Computed values

Compound; Symmetry; Case; Functional; Remark; Result; measured
RbMg4ScAs4; P2/m, No. 10; -; LAK; doubtful: it includes the strain energy of another functional's geometry; energy of formation -0.73 eV per atom; -
BaNiSe2; R-3m; -1% biaxial strain in the (0001) plane; optB88-vdW; -; net moment 0.00 μB per atom; -
VTiNbO6; Cm, No. 8; -; PBE; -; largest spin moment on one atom 1.630 μB; -
ordered Si0.5Ge0.5; Cm, No. 8; -; GFN1-xTB (tight binding); -; volume 23.1 Å³ per atom; -
tetragonal barium metatitanate; P4mm, No. 99; -; rigid-ion Morse (force field); "doubtful; without LO-TO splitting"; top optical phonon 644 cm⁻¹; highest zone-centre phonon = 515 cm⁻¹ (single crystal, Raman)
MgAg4Sn; F-43m, No. 216; at the lattice parameters of MgCu4Sn; r²SCAN; doubtful; density of states within about 0.2 eV of the Fermi level 0.120 states/eV per atom; -
NaMnO2; P-1; -0.5% uniaxial strain along [001]; PBE+U; -; largest spin moment on one atom 3.853 μB; unstrained NaMnO2 (P-1): ordered moment = 2.92 μB (for Mn, neutron powder diffraction)
fluorite-type cobalt disilicide; Fm-3m, No. 225; -; PBE; -; volume 12.9 Å³ per atom; volume = 12.87 Å³/atom (diffraction)
Li2MnF5; C2/c, No. 15; ε_[010] = +1%, uniaxial; PBEsol; not the ground state; "longest distance from F to its first shell of neighbours 2.255 Å; mean transverse strain -0.375 %"; -
Ta5P6; P63/mcm, No. 193; -; SevenNet-0 (machine-learned potential); -; bulk modulus 129 GPa; -
ordered PbTe0.5Se0.5; Pmc21, No. 26; -; rVV10; -; "density 7.681 g/cm³; mean distance to the nearest neighbour 3.078 Å; lattice constant a 4.539 Å; lattice constant b 4.548 Å; lattice constant c 13.01 Å; mean distance from the Pb site to its 3 nearest neighbours 3.147 Å"; -
Ca3PbSe; Pm-3m, No. 221; external pressure of 1 GPa; PBEsol; doubtful: differences from other cells or methods may come from unequal k-meshes, smearings or other settings; bulk modulus 40 GPa; -
NiP2O6 (nickel(II) metaphosphate); P-1, No. 2; -; vdW-DF-C09; -; theoretical band gap 0.71 eV; -
SbTaBi2Br2; P-6m2; -; optB88-vdW; -; volume 27.4 Å³ per atom; -
ordered AlP0.8As0.2; R3m, No. 160; -; PBE; -; energy of formation -0.60 eV per atom; -
TiCoSi; P-62m; +0.5% biaxial strain in the (0001) plane; PBE; -; "lattice constant a 6.054 Å; lattice constant c 3.697 Å; density 5.727 g/cm³; mean distance to the nearest neighbour 2.421 Å; shortest distance from Si to its first shell of neighbours 2.340 Å; longest distance from Si to its first shell of neighbours 2.619 Å"; -